DFT results

formula  space group  case  method  result  lab value
wurtzite gallium monoarsenide  -  (11-20) facet, 4.1 Å film  DFT-PBE  average nearest-neighbor distance ⟨d<sub>NN</sub>⟩ 2.437 angstrom; vertical distance between the film's topmost and bottommost nuclei 2.492 angstrom; shortest interatomic distance 2.437 angstrom  -
Co2Al3  C2/m  (100) surface, 11.1 Å film  DFT-PBEsol  vacuum work function 4.11 eV  -
WC-type niobium(III) nitride  -  -  DFT-r2SCAN  volume 10.9 Å³ per atom  volume 10.44 Å³/atom (diffraction)
TaWMo2  Fm-3m  -  EAM (force field)  bulk modulus 254 GPa  -